Computed values

| crystal | space group | system | functional | remark | result | lab value |
|---|---|---|---|---|---|---|
| magnesium cadmium oxide (Mg<sub>2</sub>CdO<sub>3</sub>) | P-3m1 | nitrogen incorporated on the oxygen sublattice (next to 3 Cd and 3 Mg), 1 out of 12 | PBE | - | substitution energy 5.09 eV | - |
| ZrTi2N3 | Immm | (010) surface, 4.4 Å film | PBEsol | - | density of states within about 0.2 eV of the Fermi level 0.534 states/eV per atom | - |
| spinel disodium molybdate | - | - | r2SCAN+rVV10 | - | energy of formation -2.26 eV/atom | formation enthalpy = -368 kcal/mol (298 K) |
| Nb2AsP | Imm2 | (010) surface, 6.8 Å film | PBE | - | work function 4.67 eV | - |
| Ga6PNAs3Sb | P1 | Ge substituting for As (site 3 of 3), 1 in 12 | PBE | - | substitution energy 0.95 eV | - |
| β-Y2Si2O7 | C2/m | - | PBEsol | - | lattice constant a 6.855 Å; lattice constant b 8.965 Å; lattice constant c 4.736 Å; density 4.034 g/cm³; mean distance to the nearest neighbour 1.744 Å; β of the conventional cell 101.8 ° | a = 6.873, b = 8.97, c = 4.718 Å (298 K, on the paper's own axes), density = 4.05 g/cm³ (keiviite, monoclinic, thortveitite group) |
| As15 Ga16 S1 | I-43m | - | PBEsol | - | lattice constant a 11.40 Å | - |
| chromium(III) oxide chloride | Pmmn | neutral oxygen self-interstitial, 24-atom simulation cell, with respect to the elemental phases | r2SCAN+rVV10 | - | defect formation energy 0.56 eV | - |
| 3R-moly disulfide | - | two-dimensional (2D) nanosheet, 4L | non-SCC DFTB+LJ (tight binding) | - | calculated band gap 1.84 eV | - |
| calcium cadmium oxide (CaCd<sub>5</sub>O<sub>6</sub>) | C2/m | - | HSE06 | - | calculated widest gap near the Fermi level 1.376 eV; calculated gap between filled and empty levels 1.376 eV | - |
| gallium aluminum oxide (GaAlO<sub>3</sub>) | R3c | indium incorporated on the gallium sublattice, 1 out of 8 | PBE | - | substitution energy 1.26 eV | - |
| Mo1 S1 Se1 | P-3m1 | two-dimensional (2D) nanosheet, 3L | HSE06@PBE | doubtful | ionization energy 4.75 eV | - |
| nickelous oxide | R-3m | neutral fluorine in an interstitial position, 28-atom host supercell, O-rich regime | RPBE | doubtful: it includes the strain energy of another functional's geometry | defect formation energy 3.22 eV | - |
| ordered PbS<sub>0.75</sub>Se<sub>0.25</sub>(10-10) surface | R-3m | 6.1 Å thick layer | PBE | - | electron affinity 4.12 eV | - |
| hafnium tantalum niobium nitride (HfTaNb<sub>2</sub>N<sub>4</sub>) | P3m1 | sulfur incorporated on the nitrogen sublattice (next to 3 Hf and 3 Nb), 1 out of 16 | PBE | doubtful: it includes the strain energy of another functional's geometry | substitution energy 3.30 eV | - |
| nickel cadmium oxide (Ni<sub>2</sub>CdO<sub>4</sub>) | I4<sub>1</sub>/a | aluminum incorporated on the cadmium sublattice, 1 out of 4 | PBEsol | - | density of states within about 0.4 eV of the Fermi level 0.430 states/eV per atom; spin polarisation near the Fermi level 75.02 %; net spin moment of the cell 8.948 μB; largest spin moment on one atom 0.866 μB | - |